Compound; Space group; Case; Functional; Remark; Result; measured
PtWS4; P2/m; -; vdW-DF-cx; -; average DOS within approximately ±0.2 eV of the Fermi level 0.475 states/eV per atom; -
In6Ga2Se5S3; Pm; -; HSE06@PBE; -; calculated energy gap 1.24 eV; -
WTeMo2O12; Imm2; -; DFT (LDA); -; calculated smallest direct gap 1.153 eV; -
NaLiY2Se4; Cm; -; DFT-r2SCAN; -; calculated smallest direct gap 1.930 eV; -
Ba2Sm2Fe4O11; Cmmm; -; PBE+U; -; "lattice constant a 8.018 Å; b 15.65 Å; lattice parameter c 3.930 Å"; -
MoCrO6; Amm2; -1.5% biaxial strain in the (001) plane; DFT-PBEsol; -; "hole effective mass mh* harmonically averaged over directions 1.492 m_0; energy difference ΔE with respect to the unstrained lattice 3.697 meV atom⁻¹; avg. in-plane stress (+ = tension) -2.679 GPa"; -
AgCu2Al3; P4/mmm; -; PET-OMat-S (machine-learned potential); -; lowest optical phonon frequency at Γ (imaginary shown as negative) 43.68 cm-1; -
CaSrHf2O6; P4/mmm; -; DFT-PBE; -; electron band mass 0.48 m_0; -
InGaAl2N4; Ama2; -; PET-OMat-S (machine-learned potential); -; configurational energy (I-4 ordering taken as zero) 3.284 meV atom⁻¹; -
LaCuSTe; P2_1/c; (010) in-plane biaxial strain of +1.5%; rev-vdW-DF2; -; calculated smallest direct gap 0.430 eV; -
Sn4GeSi7; Pm; (001) in-plane biaxial strain of -2%; PET-OMAD-S (machine-learned potential); -; "energy difference ΔE with respect to the unstrained lattice 8.508 meV atom⁻¹; avg. in-plane stress (+ = tension) -2.867 GPa"; -
Pt2In3Ga; P-4m2; -; r2SCAN+rVV10; -; average DOS within approximately ±0.2 eV of the Fermi level 0.384 states/eV per atom; -
Li2PtGa; F-43m; -1.5% biaxial strain in the (110) plane; optB88-vdW; -; "average DOS within approximately ±0.2 eV of the Fermi level 0.334 states/eV per atom; average Fermi velocity 8.682 10⁵ m/s"; -
YGa2Al3N6; P3m1; +3% biaxial strain in the (11-20) plane; HSE06@PBE; -; calculated energy gap 2.82 eV; -
GdS; Fm-3m; -; DFT-PBE; -; calculated energy gap 0.00 eV; -
Pt2CoNi; P2/m; -; DFT-PBEsol; -; "crystallographic density Dx 16.17 g/cm³; ⟨dNN⟩ 2.607 Å; lattice constant a 4.492 Å; b 2.669 Å; lattice parameter c 4.639 Å; lattice angle β of the conventional cell 110.4 degrees"; -
S; P3_221; -; rev-vdW-DF2; -; V/N 23.4 Å³/atom; S (Fddd): volume 25.76 Å³/atom (298 K, diffraction)
Ba3ZrSn2O9; P4/mmm; -; DFT-r2SCAN; -; formation energy from the elements -2.89 eV per atom; -
GeSb2Se2Te2; Imm2; -; PET-OMAD-S (machine-learned potential); -; lowest optical phonon frequency at Γ (imaginary shown as negative) -75.54 cm-1; -
CoCdCr4O8; F-43m; -; PET-OMat-S (machine-learned potential); not the ground state; "polycrystalline longitudinal elastic wave velocity vl 6.949 km/s; shear sound speed (polycrystalline) 3.655 km/s; θD from elastic constants 539.3 K"; -
ordered In0.75Ga0.25Te; I422; -; PET-MAD-S 1.6 (machine-learned potential); -; formation energy from the elements -0.33 eV per atom; -
SnSi2; P3m1; -; DFT-PBEsol; -; "lattice constant a 4.107 Å; lattice parameter c 10.08 Å; crystallographic density Dx 3.946 g/cm³; ⟨dNN⟩ 2.467 Å; shortest Sn–X distance (X any atom) 2.548 Å"; -
Nd3Ni2Si3; Cmcm; -; DFT-PBE; -; formation energy from the elements -0.70 eV per atom; -
GaAlSb2; Cm; -; DFT-r2SCAN; -; hole effective mass mh* harmonically averaged over directions 0.154 m_0; -
CdSnSiGeO7; P1; -1.2% uniaxial strain parallel to [010]; mBJ; -; electron band mass 0.40 m_0; -
ordered Mo0.5W0.5O3; P4mm; +3% uniaxial strain parallel to [100]; DFT-PBEsol; -; "lattice parameter c 3.959 Å; crystallographic density Dx 5.562 g/cm³; ⟨dNN⟩ 1.813 Å; maximum distance from O to its first-shell neighbors 1.906 Å; ⟨ε⊥⟩ -1.081 %"; -
ordered SnS0.8Se0.2; Immm; -; PET-MAD-S 1.6 (machine-learned potential); -; V/N 25.3 Å³/atom; -
Pb3SnTe4; P4/mmm; -; PET-OMAD-S (machine-learned potential); -; V/N 32.9 Å³/atom; -
ordered Mg0.5Hg0.5I2; P-4m2; (001) in-plane biaxial strain of -1.5%; CHGNet 0.3.0+D3(BJ) (machine-learned potential); -; V/N 38.8 Å³/atom; -
Na2Cl3; R-3c; -; DFT (LDA); -; V/N 21.6 Å³/atom; -
Mg3CuO4; Pm-3m; (001) in-plane biaxial strain of +1%; optB88-vdW; -; average DOS within approximately ±0.2 eV of the Fermi level 0.171 states/eV per atom; -
zinc-blende SnC; F-43m; -; DFT-PBEsol; without LO-TO splitting; top zone-centre optical mode 552 cm-1; -